Simulation summary

Within DFT (LDA), AuCa8Pd3 (#89) is found to have an electronic density of states near the Fermi level (within about 0.4 eV) of 0.664 states/eV per atom.

Within DFT-PBEsol, HfFe3Al2 (Cmmm) is found to have a magnetic moment of 0.2 μB per atom.

Within DFT-PBEsol, smithsonite (CO3Zn) is found to have an elastic tensor component C33 of 156.0 GPa, an elastic tensor component C44 of 43.48 GPa, a ν_VRH of 0.315, a speed of sound (longitudinal, polycrystalline) of 6.785 km/s, an isotropic aggregate V_S of 3.524 km/s and a Debye temperature from elastic constants of 557.4 K.

GePdTi (#189) (biaxially strained by +3.6% in the (0001) plane) was studied in SevenNet-0 (machine-learned potential), where its lowest Γ-point phonon frequency excluding acoustic modes (imaginary reported as negative) equals 62.15 1/cm.

Within Stillinger-Weber (force field), HgS2TeZn2 (#156) is found to have a B_0 of 85 GPa.

Within MACE-MPA-0 (machine-learned potential), NiTi2W (#225) (+1.5% uniaxial deformation along [001], cell otherwise fixed) is found to have a lowest Γ-point phonon frequency excluding acoustic modes (imaginary reported as negative) of 170.1 1/cm.

In experiments on CO (P213), the refractive index is 1.3 (film, at 632.8 nm, 20 K, laser interferometry). alpha-CO (#198) (at 0.5 GPa) was studied in HSE06+BSE, where its E_b^exc of the direct-exciton ground state equals 4.208 eV, its lowest bright exciton energy equals 3.717 eV and its refractive index at λ = 589 nm from the Bethe–Salpeter equation equals 1.529.

AlCu2LaMg (#119) was studied in PET-OMat-S (machine-learned potential), where its E_f equals -0.3 eV/atom.

Within DFT (r2SCAN), Mg5Se6Zn (#8) is found to have a mass density of 3.559 g/cm³, an average nearest-neighbor distance ⟨d_NN⟩ of 2.532 Å, a lattice parameter a of 20.52 Å, a unit-cell parameter b of 4.177 Å, a unit-cell parameter c of 7.245 Å and a β (conventional cell) of 96.78 deg.

H6NaRuY (#216) (biaxially strained by -0.8% in the (111) plane) was studied in DFT (r2SCAN) (remark: without LO-TO splitting), where its top zone-centre optical mode equals 1897 1/cm.

Within DFT (r2SCAN), MgHgS2 (R-3m) (at 2 GPa) is found to have a volume per atom of 23 A^3/atom.

Within hybrid DFT (HSE06), LiGdPtGe2 (I-4m2) is found to have a volume per atom of 18 A^3/atom.

CuPSnTe (#160) (fixed CuSnAsTe cell) was studied in hybrid DFT (HSE06), where its electronic density of states near the Fermi level (within about 0.2 eV) equals 0.134 states/eV per atom.

Within MGGAC, BrCa2CuO2 (#166) is found to have a hole eff. mass (directional harmonic avg.) of 3.583 m0.

Ir2Ru (#71) was studied in r2SCAN+SOC, where its electronic density of states near the Fermi level (within about 0.2 eV) equals 0.845 states/eV per atom and its Fermi-surface average of v_F equals 5.783 10⁵ m/s.

RbKI2O6 (Pm) was studied in DFT-PBEsol, where its E_f equals -1.1 eV/atom.

Sn5Ge2Si3 (Imm2) was studied in MACE-MPA-0 (machine-learned potential), where its Debye temperature from elastic constants equals 210.4 K.

In experiments on unstrained SrO (Fm-3m), the electronic permittivity is 3.31 (square of refractive index) and the refractive index is 1.87 (at 589.3 nm, 293 K). rock-salt SrO (Fm-3m) (+1.6% biaxial strain in the (001) plane, other dimensions held) was studied in DFT (r2SCAN), where its lowest Γ-point phonon frequency excluding acoustic modes (imaginary reported as negative) equals 181.9 1/cm, its mean electronic dielectric constant ε_∞ equals 3.503, its n_∞ (orientational average) equals 1.871 and its Δn (n_e − n_o) equals 0.002.

Within DFT (LDA), Al3CuGa2O8 (#44) is found to have a calculated VBM–CBM gap of 0.2 eV.

Be7CdS5Se3 (#156) was studied in PET-OMat-S+D3(BJ) (machine-learned potential), where its E_f equals -0.9 eV/atom.

Hf4AgC2S (P-6m2) was studied in HSE03, where its calculated VBM–CBM gap equals 0.0 eV.

As measured, AgGaS2 (I-42d) has a highest zone-centre phonon of 368 cm⁻¹ (a transverse E mode). AgGaS2 (#156) was studied in DFT (r2SCAN) (remark: without LO-TO splitting), where its top zone-centre optical mode equals 367 1/cm.

Within EAM (force field), AlCuNiZr (#164) is found to have a lowest Γ-point phonon frequency excluding acoustic modes (imaginary reported as negative) of 88.96 1/cm.

Within DFT-PBEsol, BaF6W (#225) is found to have an E_f of -2.9 eV/atom.